DFT results

PtAuIn (space group Imma) by OFR2 => volume per atom 20.7 Å³ per atom
Al₂NP (space group R3m) by rev-vdW-DF2 => volume per atom 15.3 Å³ per atom
CaPt2BP (space group I4mm) by MS-B86bl => volume per atom 14.8 Å³ per atom
RbTlS (space group R3m) by MS0 => volume per atom 34.9 Å³ per atom
C49 HfSi2 (space group Cmcm), at 8 GPa by vdW-DF3-opt1 => volume per atom 15.3 Å³ per atom; vs experiment: HfSi2 (Cmcm) at ambient pressure: volume 16.23 Å³/atom (diffraction)
In₂Al₃GaAs₄P₂ (space group Cm), at a pressure of 1 GPa by GGA-PBEsol => volume per atom 23.3 Å³ per atom
MgLa2 (space group Cmcm) by rev-vdW-DF2 => volume per atom 34.1 Å³ per atom
CsRbCa₂Sb₂ (space group P4mm) by GGA-PBEsol => volume per atom 40.9 Å³ per atom